Within r²SCAN linear response, lithium iron(III) oxide in P4/mbm, no. 127 is found to have a Curie-Weiss temperature from linear response of -1233 K.
FeCuF6 in R-3, no. 148 (transition: Curie) was studied in PBE+U linear response, where its Curie-Weiss temperature from linear response equals -417 K, its magnon band width W_mag (linear-response method) equals 250 meV and its linear-response spin-wave stiffness constant equals 671 meV Å².
Within PBE linear response, Fe3Si in Fm-3m (transition: Curie) is found to have a Curie-Weiss temperature from linear response of 948 K and a magnon band width W_mag (linear-response method) of 704 meV.
Within PBE linear response, Li3Mn2NiAs3 in P4/nmm (transition: Néel) is found to have a Curie-Weiss temperature from linear response of -2909 K.
Within r²SCAN linear response, CrB-type manganese monoboride (transition: Curie) is found to have a Curie-Weiss temperature from linear response of 1064 K. When MnB (Pnma) is measured, the Curie-Weiss temperature is 575 K.
CoCuLaSrO5 in Pmm2, no. 25 (transition: Néel) was studied in PBE+U linear response, where its Curie-Weiss temperature from linear response equals -705 K, its magnon band width W_mag (linear-response method) equals 594 meV and its linear-response magnon speed equals 73.8 km s⁻¹.
V2FeSe4 in I41md, no. 109 (transition: Curie) was studied in r²SCAN linear response, where its Curie-Weiss temperature from linear response equals -395 K and its magnon band width W_mag (linear-response method) equals 171 meV.
Within r²SCAN linear response, RhCuLa2O6 in R-3, no. 148 (transition: Curie) is found to have a Curie-Weiss temperature from linear response of 370 K, a magnon band width W_mag (linear-response method) of 432 meV and a linear-response spin-wave stiffness constant of 911 meV Å².
TcVF6 in R-3, no. 148 (transition: Curie) was studied in r²SCAN linear response, where its Curie-Weiss temperature from linear response equals -380 K and its magnon band width W_mag (linear-response method) equals 81 meV.
Mn4O5 in P21/m, no. 11 (transition: Curie) was studied in r²SCAN linear response, where its Curie-Weiss temperature from linear response equals -423 K.
Fe2SrO4 in F-43m, no. 216 (transition: Curie) was studied in r²SCAN linear response, where its Curie-Weiss temperature from linear response equals -1903 K and its magnon band width W_mag (linear-response method) equals 236 meV.
RbKV2H6 in P-6m2 (transition: Néel) was studied in r²SCAN linear response, where its Curie-Weiss temperature from linear response equals -1379 K, its magnon band width W_mag (linear-response method) equals 319 meV and its linear-response magnon speed equals 124.2 km s⁻¹.
Within r²SCAN linear response, V3CrAsSe3 in P3m1, no. 156 (transition: Néel) is found to have a Curie-Weiss temperature from linear response of -199 K.
Co4ZnO5 in I-4m2, no. 119 (transition: Néel) was studied in PBE+U linear response, where its Curie-Weiss temperature from linear response equals -397 K, its magnon band width W_mag (linear-response method) equals 42 meV and its linear-response magnon speed equals 14.1 km s⁻¹.
MnCoS2 in Pmc21, no. 26 (transition: Curie) was studied in r²SCAN linear response, where its Curie-Weiss temperature from linear response equals -991 K.
Mn3Se4 in C2/m, no. 12 (transition: Curie) was studied in r²SCAN linear response, where its Curie-Weiss temperature from linear response equals 686 K, its magnon band width W_mag (linear-response method) equals 141 meV and its linear-response spin-wave stiffness constant equals 350 meV Å².
MnLaSbO in P4/nmm, no. 129 (transition: Néel) was studied in PBE linear response, where its Curie-Weiss temperature from linear response equals -2610 K.
Co4FeTiSi2 in I41/amd, no. 141 (transition: Curie) was studied in PBE linear response, where its Curie-Weiss temperature from linear response equals 608 K.
Na10Mn13P12 in Pmm2 (transition: Curie) was studied in r²SCAN linear response, where its Curie-Weiss temperature from linear response equals -2920 K.
Sn2InMnTe2 in P-3m1, no. 164 was studied in r²SCAN linear response, where its Curie-Weiss temperature from linear response equals -1194 K.
chromium(II,III) fluoride in C2/m, no. 12 (transition: Néel) was studied in r²SCAN linear response, where its Curie-Weiss temperature from linear response equals -430 K. Experimentally, Cr2F5 (C2/c) has a Curie-Weiss temperature of -95 K (from the magnetic susceptibility).
Within r²SCAN linear response, CrO(SO4) in P-1 (transition: Curie) is found to have a Curie-Weiss temperature from linear response of 393 K.
PdCoK2F6 in P-1, no. 2 (transition: Curie) was studied in r²SCAN linear response, where its Curie-Weiss temperature from linear response equals -518 K, its magnon band width W_mag (linear-response method) equals 167 meV and its linear-response spin-wave stiffness constant equals 1768 meV Å².
Within r²SCAN linear response, K2NiF4-type VSr2O4 (transition: Néel) is found to have a Curie-Weiss temperature from linear response of -234 K, a magnon band width W_mag (linear-response method) of 148 meV and a linear-response magnon speed of 62.4 km s⁻¹. In the lab, it shows a Curie-Weiss temperature of 47 K (tetragonal, polycrystal, Curie-Weiss fit above 100 K, SQUID magnetometry).